Benchmark for C5H8N4O6 (P-1)

Volume: lab: 9.57 Å³/atom (150 K, diffraction) | calculated: r2SCAN+rVV10 8.94 Å³/atom